Calculated properties

DFT (r2SCAN) predicts that AuHg [Pm3̄m, No. 221] has a net magnetization of 0.00 Bohr magnetons per atom.
r²SCAN+rVV10 predicts that Ba₃O₂ [I4₁md, No. 109] has a net magnetization of 0.00 Bohr magnetons per atom.
hybrid DFT (HSE06) predicts that Gd2Sn2O7 [Fd-3m] has a net magnetization of 0.00 Bohr magnetons per atom.
hybrid DFT (HSE06) gives CuMg₃O₄ [Pm3̄m, No. 221] a net magnetization of 0.00 Bohr magnetons per atom.
r²SCAN+U gives MnO₇Sr₃Ti [I4mm, No. 107] a net magnetization of 0.00 Bohr magnetons per atom.
DFT (r2SCAN) gives Hf₂Si₂Ti [P4/mbm, No. 127] a net magnetization of 0.00 Bohr magnetons per atom.
DFT (r2SCAN) gives Ga₇Li₂ [Cm, No. 8] a net magnetization of 0.00 Bohr magnetons per atom.
DFT (r2SCAN) gives CdPd₂Pt [Cmmm, No. 65] a net magnetization of 0.00 Bohr magnetons per atom.
Measurements on Ba3CoO9Sb2 (P63/mmc) find a saturation moment per atom of 0.1293 μB (single crystal, in a saturating field, along c, 1.3 K, pulsed-field magnetization above the 32.8 T saturation field). r²SCAN+U gives 6H-perovskite Ba₃CoO₉Sb₂ a net magnetization of 0.00 Bohr magnetons per atom.
r²SCAN+rVV10 gives CsSb2S4 [P-1] a net magnetization of 0.00 Bohr magnetons per atom.
DFT (r2SCAN) predicts that SrAu11Ge [C2/m] has a net magnetization of 0.00 Bohr magnetons per atom.
hybrid DFT (HSE06) predicts that O₁₀SnTi₄ [P1̄, No. 2] has a net magnetization of 0.00 Bohr magnetons per atom.
DFT (r2SCAN) gives La2Mg3Sn4 [Cmce] a net magnetization of 0.00 Bohr magnetons per atom.
r²SCAN+rVV10 predicts that As₄CdGa₂Sn [I4̄2m, No. 121] has a net magnetization of 0.00 Bohr magnetons per atom.
hybrid DFT (HSE06) gives B₂BaGa₂O₇ [Cmcm, No. 63] a net magnetization of 0.00 Bohr magnetons per atom.
revTPSS predicts that B₂Nb₂Ru [P4/mnc, No. 128] has a net magnetization of 0.00 Bohr magnetons per atom.
r²SCAN+rVV10 predicts that Mn2NbS6 [C2/m] (remark: the magnetic order is undecided) has a net magnetization of 0.58 Bohr magnetons per atom.
DFT (r2SCAN) predicts that Ga₂GeLa₂ [Cmcm, No. 63] (remark: the magnetic order is undecided) has a net magnetization of 0.00 Bohr magnetons per atom.
optB86b-vdW gives InGeTe3 [R-3] a net magnetization of 0.00 Bohr magnetons per atom.
HSE06+D3 predicts that wurtzite CdSe has a net magnetization of 0.00 Bohr magnetons per atom.
DFT (r2SCAN) gives LiIrSn2 [Fm-3m] a net magnetization of 0.00 Bohr magnetons per atom.
DFT (r2SCAN) predicts that σ-AlTa₂ [P4₂/mnm, No. 136] has a net magnetization of 0.00 Bohr magnetons per atom.
r²SCAN+U+rVV10 gives Cl₆LiMoRb₂ [Fm3̄m, No. 225] a net magnetization of 0.00 Bohr magnetons per atom.
r²SCAN+rVV10 predicts that Ba₃MgTl [Cmcm, No. 63] has a net magnetization of 0.00 Bohr magnetons per atom.
r²SCANh predicts that PdSb₂Sr₃ [Pnma, No. 62] has a net magnetization of 0.00 Bohr magnetons per atom.
DFT (r2SCAN) predicts that InNaS₂ [Pna2₁, No. 33] has a net magnetization of 0.00 Bohr magnetons per atom.
DFT (r2SCAN) gives Ba₅O₂Sb₂ [P4/mmm, No. 123] a net magnetization of 0.00 Bohr magnetons per atom.
r²SCAN+U predicts that BiF₄₈Ga₇Ti₈ [P1̄, No. 2] (remark: the magnetic order is undecided) has a net magnetization of 0.12 Bohr magnetons per atom.
hybrid DFT (HSE06) gives Bi2NiO6 [P42/mnm] a net magnetization of 0.00 Bohr magnetons per atom.
DFT (r2SCAN) gives Cd7Zn8SnSe8S8 [P1] a net magnetization of 0.00 Bohr magnetons per atom.
DFT (r2SCAN) predicts that Bi₃ErO₆ [R3̄, No. 148] (remark: 4f moments left out) has a net magnetization of 0.00 Bohr magnetons per atom.
r²SCAN+rVV10 gives CuInGeS4 [I-4] a net magnetization of 0.00 Bohr magnetons per atom.